Formula  Symmetry  Case  Functional  Remark  Cell volume per atom [Å3/atom]  lab value
AlWO4  Cmmm  -  r2SCAN  -  9.9  AlWO4 (C2/m): volume 9.78 Å³/atom (diffraction)
Zr6C2O  P-31m  -  HSE12s  -  16.8  -
SnMnLi2Se4  I-4  ε_biax = -3% in the (001) plane  SevenNet-l3i5 (machine-learned potential)  -  25.5  -
In2BiO2  Fmmm  -  OFR2  -  18.8  -
BiLaLi2Se2S2  P2/m  -  PBEsol  -  22.9  -
BSeCl  Amm2  -  PET-OMAD-S+D3(BJ) (machine-learned potential)  doubtful: it relaxed to a cell whose proportions differ from the given one's by over 8%  22.4  -
ordered InP0.2As0.6Sb0.2  R3m  -  r2SCAN  -  29.2  -
SnZnAuZr  Pmmm  -  SCAN  -  18.6  -
Rh2W  Cmcm  -  r²SCAN+rVV10  -  14.1  -
Mg4CsPAs2  P4/mmm  -  PET-MAD-S 1.6+D3(BJ) (machine-learned potential)  -  25.5  -
Mo3Ti5  Im-3m  -  MACE-MPA-0 (machine-learned potential)  -  16.0  -
SrPH  R3m  -  PET-OMat-S (machine-learned potential)  -  21.0  -
ordered PtAl0.25Ga0.75Ge  P-43m  -  HSE06  -  17.6  -
Na5KO2S  Cm  -  LDA  -  20.2  -
YSbO2S  P3m1  -  r²SCAN+rVV10  -  16.7  -
HP-bismuth oxide  -  -  LDA  -  15.3  Bi2O3 (P-421c): volume 16.91 Å³/atom (diffraction)
bromellite (beryllium oxide)  -  -  SevenNet-0 (machine-learned potential)  -  7.0  volume 6.90 Å³/atom (diffraction)
ordered Al0.25Ga0.75P  P3m1  -  PET-MAD-S 1.6+D3(BJ) (machine-learned potential)  -  20.0  -
SnScN  P-6m2  -  HSE06  -  17.4  -
ordered AlAs0.25Sb0.75  Amm2  2 GPa  PET-OMat-S (machine-learned potential)  -  27.5  -
Al4GaInP2Sb4  Cm  -  HSE06  -  26.9  -
AlZn3Li2  R-3m  -  HSE06  -  16.4  -
SnAg2CuTe4  I-42m  -  r²SCAN+rVV10  -  30.3  -
Ti2TaAl3  Cmmm  -  r²SCAN+SOC  -  16.1  -